Calculated properties

compound  space group  method  result  measured
LiMn(PO4)2  P-1, triclinic  r²SCAN+U shifted to the HSE06 gap  static refractive index n(0) 2.16; ion-clamped dielectric constant 4.65; RI at 589 nm 2.56; Δn (long-wavelength limit) 0.571; birefringence at 589 nm 1.251; energy at which direct absorption first reaches 1 per micrometre 2.32 eV  -
NiRhSe6  P-1, triclinic  r²SCAN shifted to the HSE06 gap  static refractive index n(0) 3.68; ion-clamped dielectric constant 13.5; RI at 589 nm 4.27; Δn (long-wavelength limit) 0.674; birefringence at 589 nm 1.289; energy at which direct absorption first reaches 1 per micrometre 1.14 eV  -
HgSnTeO6  P-31c, trigonal  r²SCAN shifted to the HSE06 gap  static refractive index n(0) 2.03; ion-clamped dielectric constant 4.12; RI at 589 nm 2.10; Δn (long-wavelength limit) 0.029; birefringence at 589 nm 0.014; energy at which direct absorption first reaches 1 per micrometre 2.90 eV  -
C10H10Cl6N2O2U  P-1, triclinic  r²SCAN+rVV10 shifted to the HSE06 gap  static refractive index n(0) 1.73; ion-clamped dielectric constant 3.00; RI at 589 nm 1.76; Δn (long-wavelength limit) 0.257; birefringence at 589 nm 0.280; Abbe value 31  -
C11H9ClCuN9  P21/m, monoclinic  r²SCAN+rVV10 shifted to the HSE06 gap  static refractive index n(0) 3.12; ion-clamped dielectric constant 9.72; RI at 589 nm 2.07; Δn (long-wavelength limit) 2.610; birefringence at 589 nm 0.804; energy at which direct absorption first reaches 1 per micrometre 0.42 eV  -
C6H4F8N2P4  P-1, triclinic  r²SCAN+rVV10 shifted to the HSE06 gap  static refractive index n(0) 1.67; ion-clamped dielectric constant 2.77; RI at 589 nm 1.70; Δn (long-wavelength limit) 0.072; birefringence at 589 nm 0.082; Abbe value 28  -
TlGaSe2  I4/mcm, tetragonal  r²SCAN+rVV10 shifted to the HSE06 gap  static refractive index n(0) 2.94; ion-clamped dielectric constant 8.62; RI at 589 nm 3.36; Δn (long-wavelength limit) 0.153; birefringence at 589 nm 0.066; energy at which direct absorption first reaches 1 per micrometre 2.00 eV  TlGaSe2 (C2/c): refractive index = 2.9 (single crystal, at 633 nm, light polarisation listed as parallel, [001] acoustic wave), electronic permittivity = 7.84 (in the basal plane, 300 K, Wemple-DiDomenico fit to the visible and near-infrared index)
Na2TlRhO4  P2/m, monoclinic  r²SCAN shifted to the HSE06 gap  static refractive index n(0) 2.32; ion-clamped dielectric constant 5.38; RI at 589 nm 2.50; Δn (long-wavelength limit) 0.409; birefringence at 589 nm 0.583; energy at which direct absorption first reaches 1 per micrometre 2.73 eV  -